First-principles data

According to PW91, HgSO4 [Pmn21] (on the lattice of CdSO4) has a calculated band gap of 1.51 eV. In experiments on unstrained HgSO4 (Pmn21), the band gap is 4.13 eV (298 K, UV-Vis-NIR transmittance).

According to HSE06@PBE, Hf3GeO8 [Cmmm] (under an applied pressure of 6 GPa) has a calculated band gap of 2.95 eV.

At the HSE06@PBE level, the aluminum gallium oxide AlGaO3 [R3c] shows a calculated band gap of 5.67 eV. In experiments on AlGaO3 (alloy, R-3c), the band gap is 6.45 eV (film, XPS energy-loss onset).

At the AM05 level, PtNi3Al4 [Pm] shows a calculated band gap of 0.00 eV.